Mg2NdNi9 (R-3m): theory against experiment

Lattice constant a: experiment: 4.896 Å | calculated: GGA-PBE 4.878 Å
Lattice constant c: experiment: 23.842 Å | calculated: GGA-PBE 23.63 Å